Task: estimate the DFT-PBEsol result for La2SnTe3 [P-4m2].
Answer: ρ 7.09 g/cc and electronic density of states at the Fermi level N(E_F) 0.24 per eV per atom

Task: estimate the DFT-r2SCAN result for Mg5In [R3].
Answer: enthalpy of formation -0.02 eV/atom

Task: estimate the PBEsol, harmonic result for Tm3Lu3AuBi2 [#189].
Answer: softest optical mode frequency at q = 0 in GGA-PBEsol (negative if unstable) 39 1/cm, highest zone-centre vibrational frequency in PBEsol neglecting LO–TO splitting 121 1/cm, PBEsol frequency of the softest cell-doubling mode (negative values denote imaginary modes) 19 1/cm, most negative phonon frequency (PBEsol, 0 if no imaginary modes) 0 1/cm, PBEsol highest phonon frequency ω_max 140 1/cm and PBEsol mean phonon frequency ⟨ω⟩ 81 1/cm

Task: estimate the DFT-r2SCAN result for K2IrO4 [#139].
Answer: ρ 5.50 g/cc, decomposition energy ΔE_d (compound minus competing phases) 65 meV per atom, cohesive energy of the solid 4.11 eV/atom and electronic density of states at the Fermi level N(E_F) 0.37 per eV per atom

Task: estimate the PET-OMat, Reuss's bound at 300 K (on a structure that the potential relaxed and DFT didn't) result for KLaCo4P4 [#123].
Answer: MLIP-predicted bulk modulus (Reuss average) at 300 K 55 GPa

Task: estimate the GW (G0W0 from r2SCAN) result for NaCaSb [#216] (start: r²SCAN).
Answer: calculated VBM–CBM gap 2.73 eV

Task: estimate the DFT-r2SCAN result for RbNaMn2As2 [#129].
Answer: ρ 4.29 g/cc, decomposition energy ΔE_d (compound minus competing phases) 8 meV per atom and cohesive energy of the solid 3.00 eV/atom

Q: What does r2SCAN+rVV10 give for KNi2CoO6 [Cm]?
A: The shear modulus is 40 GPa and the E-modulus is 104 GPa.

Task: estimate the DFT-r2SCAN result for CuBS2 [I-42d].
Answer: ρ 4.09 g/cc, decomposition energy ΔE_d (compound minus competing phases) -16 meV per atom and cohesive energy of the solid 4.44 eV/atom

Task: estimate the DFT-r2SCAN result for YPaO4 [#123].
Answer: enthalpy of formation -4.02 eV/atom

Q: What does DFT-HSE06 give for NaPO3 [#144]?
A: The magnetic moment is 0.00 μB/atom.

Task: estimate the DFT-PBE result for KAu2 [#227].
Answer: enthalpy of formation -0.30 eV/atom

Task: estimate the DFT-PBE result for RbWF6 [P42/mcm].
Answer: ρ 4.03 g/cc, decomposition energy ΔE_d (compound minus competing phases) -73 meV per atom and cohesive energy of the solid 4.76 eV/atom

Task: estimate the DFT-r2SCAN result for PbMo6Se8 [R-3].
Answer: enthalpy of formation -0.61 eV/atom

Task: estimate the optB86b-vdW result for Ca2La2InI5 [C2/m].
Answer: calculated VBM–CBM gap 0.00 eV

Task: estimate the DFT-r2SCAN result for NaAuSb [#194].
Answer: ρ 7.35 g/cc

Q: What does r2SCAN+rVV10 give for B2O3 [#63] (spin-paired calculation)?
A: The cell volume per atom is 9.5 Å³ per atom.
In the lab, B2O3 (P3121) shows a volume of 9.05 Å³/atom (diffraction).

Q: What does DFT-PBE give for CaO2H2-II?
A: The enthalpy of formation is -1.85 eV/atom.
As measured, CaO2H2 (P-3m1) has a formation enthalpy of -986.09 kJ/mol, or -2.044 eV/atom (single crystal, 298.15 K, solution calorimetry).

Task: estimate the a test of r2SCAN+U+rVV10's magnetic order (no splitting calculated) result for LiTi2Cl6 [C2].
Answer: average altermagnetic spin splitting (HSE06) 0.000 eV

Q: What does GW (G0W0 from r2SCAN) give for KHSeO3 [#2]?
A: The calculated VBM–CBM gap is 7.20 eV.

Task: estimate the r2SCAN+D4 result for BiSbTeS2 [P21/c].
Answer: enthalpy of formation -0.28 eV/atom

Task: estimate the r2SCAN+U result for Rb3FeF5 [#123].
Answer: ρ 4.02 g/cc and decomposition energy ΔE_d (compound minus competing phases) 7 meV per atom

Q: What does DFT-r2SCAN give for BaAlF5 [#63]?
A: The cell volume per atom is 14.6 Å³ per atom.
Experimentally, BaAlF5 (P212121) has a volume of 13.55 Å³/atom (diffraction).

Task: estimate the a learned potential, on a structure that the potential relaxed and DFT didn't result for NdO4H5 [#19].
Answer: V_MLIP (MLIP-relaxed geometry, not DFT-relaxed) 8.57 Å³ per atom, energy of formation ΔE_f from a machine-learned interatomic potential at the geometry optimized with that potential rather than DFT -1.812 eV/atom and machine-learned force field energy above the hull of competing phases (MLFF-optimised geometry, not optimised by DFT) 15 meV per atom